DFT results

AgZn5 in F-43m, no. 216; SOGGA; K_0 107 GPa
ceria (cerium dioxide); DFT (PBEsol); K_0 193 GPa; vs lab value: bulk modulus = 230 GPa (fluorite)
In4Sc5Tl in P4/mmm, no. 123; PET-OMAD-S (machine-learned potential); K_0 69 GPa
AlB2-type tungsten diboride in P6/mmm, no. 191; DFT (r2SCAN); K_0 347 GPa; vs lab value: WB2 (P63/mmc): bulk modulus = 349 GPa (powder, ultrasonic)
Co5Pd3 in Pmm2, no. 25; MACE-MPA-0 (machine-learned potential); K_0 175 GPa
half-Heusler BiErNi in F-43m, no. 216; DFT (r2SCAN); K_0 86 GPa
Cu7V in Fm-3m, no. 225; hybrid DFT (HSE06); K_0 119 GPa
B4P3As in Amm2; GFN1-xTB (tight binding); K_0 160 GPa
Ge2MoNi3Si2 in Amm2, no. 38; SevenNet-0 (machine-learned potential); K_0 179 GPa
Cu4La3Pd4 in Immm, no. 71; SevenNet-0 (machine-learned potential); K_0 85 GPa
AgAs2K4Rb in R-3m, no. 166; MACE-MPA-0 (machine-learned potential); K_0 16 GPa
CdHgSe2 in P4/mmm; DFT (r2SCAN); K_0 68 GPa
B2Nb4SeSn in P-6m2, no. 187; MACE-MPA-0 (machine-learned potential); K_0 143 GPa
Co3Ni2Si5 in P4/mmm, no. 123; DFT (r2SCAN); K_0 201 GPa
Ag2AlGaGeO6 in C2; MACE-MPA-0 (machine-learned potential); K_0 113 GPa
In3N4Sc in P-43m, no. 215; DFT-LDA; K_0 149 GPa
Ti6PdSe2 in P-62m, on the lattice of Zr6PdSe2; DFT (r2SCAN); K_0 44 GPa
MgY2S3 in P-3m1; PET-OMat-S (machine-learned potential); K_0 80 GPa
AlAs2In3Sb2 in P3m1, no. 156; PET-OMAD-S (machine-learned potential); K_0 48 GPa
As2NbTa in Pc, no. 7; PET-MAD-S 1.6 (machine-learned potential); K_0 157 GPa
NbSTe3Zr in P3m1, no. 156; rVV10; K_0 34 GPa
Bi2OSSr5 in P4/mmm, no. 123; SevenNet-0 (machine-learned potential); K_0 40 GPa
GaNbO2 in R-3m, no. 166; MACE-MPA-0 (machine-learned potential); K_0 70 GPa
GaNiU in P-62m, no. 189; DFT (PBEsol); K_0 138 GPa
Al2CuIr2Ti in P4mm, no. 99; PET-OMat-S (machine-learned potential); K_0 162 GPa
OSZr in Pnma, no. 62; PET-MAD-S 1.6+D3(BJ) (machine-learned potential); K_0 108 GPa
HgIr7 in Fm-3m, no. 225, using the Ir7In cell parameters; DFT (PBEsol); K_0 350 GPa
Nb3Ni2 in P63/mmc, no. 194; hybrid DFT (HSE06); K_0 180 GPa
Mg2ZnBN3 in I4/mmm; DFT (PBEsol); K_0 129 GPa
CoRh2Se2Te2 in Imma, no. 74; PET-OMAD-S (machine-learned potential); K_0 116 GPa
GdIn4 in P21/m, no. 11; MACE-MPA-0 (machine-learned potential); K_0 44 GPa
AsBr2ClPb3 in P4/mmm, no. 123; DFT-LDA (remark: doubtful: differences from other cells or methods may come from unequal k-meshes, smearings or other settings); K_0 45 GPa